According to HSE06, BaSr2PbF8 (R-3m, rhombohedral) has a calculated minimum direct band gap of 6.46 eV and a calculated Eg (with SOC) of 5.86 eV. At the r2SCAN level, Zn2Mo3O8 (P6_3mc, hexagonal) shows a calculated minimum direct band gap of 1.93 eV. In the lab, Zn2Mo3O8 (P63mc) shows a smallest direct gap of 1.9 eV (single crystal, photoelectrochemical photocurrent spectrum). At the HSE06 level, La2Sn2O7 (P2_1/m, monoclinic) shows a calculated minimum direct band gap of 4.12 eV. Measurements on La2Sn2O7 (pyrochlore, Fd-3m) find a band gap of 4.3 eV. At the r2SCANh level, CuHg2GaS4 (Pmn21) shows a calculated minimum direct band gap of 0.93 eV, a calculated Eg (with SOC) of 0.92 eV, a density of 6.27 g/cc and a formation energy with respect to competing phases of 26 meV atom⁻¹. At the HSE06 level, Ag2HgGeTe2Se2 (C2, monoclinic) shows a calculated minimum direct band gap of 0.56 eV. According to HSE06, ruarsite (RuAsS) (P2_1/c, monoclinic) has a calculated minimum direct band gap of 1.96 eV. At the HSE06 level, CuGa3As2Te2 (P-4m2, tetragonal) shows a calculated minimum direct band gap of 0.86 eV and a calculated Eg (with SOC) of 0.68 eV. According to HSE06, TaTeCl9 (C2/c, monoclinic) has a calculated minimum direct band gap of 3.77 eV and a calculated Eg (with SOC) of 3.68 eV. At the HSE06+D3 level, CdAlSbSe (R3m, rhombohedral) shows a calculated minimum direct band gap of 1.36 eV, a calculated Eg (with SOC) of 1.14 eV, a density of 5.09 g/cc and a formation energy with respect to competing phases of -4 meV atom⁻¹. According to HSE06+D3, NdZnSbO (P4/nmm, tetragonal) (remark: 4f levels left out) has a calculated minimum direct band gap of 0.84 eV. According to r2SCAN, SrSiP2 (C2/c) has a calculated minimum direct band gap of 1.18 eV. At the HSE06 level, scheelite-type NaIO4 (I4_1/a, tetragonal) shows a calculated minimum direct band gap of 4.13 eV, a density of 4.10 g/cc and a formation energy with respect to competing phases of 132 meV atom⁻¹. Measurements on it find a density of 4.174 g/cm³ (scheelite type, single crystal, X-ray density, X-ray diffraction). According to HSE06, Bi2S3 (R-3m, rhombohedral) has a calculated minimum direct band gap of 1.28 eV. Experimentally, Bi2S3 (Pnma) has a smallest direct gap of 1.7 eV (electrodeposited film). According to HSE06, K2ZnSb(SH)S3 (P-1, triclinic) has a calculated minimum direct band gap of 3.79 eV and a calculated Eg (with SOC) of 3.66 eV. At the HSE06 level, Mn2SiO4 (Pnma) shows a calculated minimum direct band gap of 3.78 eV, a density of 4.13 g/cc and a formation energy with respect to competing phases of -25 meV atom⁻¹. In the lab, Mn2SiO4 (Pnma) shows a density of 4.1545 g/cm³ (olivine, 298 K, X-ray diffraction). According to r2SCAN+rVV10, pyrochlore Hg2Ru2O7 has a calculated minimum direct band gap of 0.06 eV.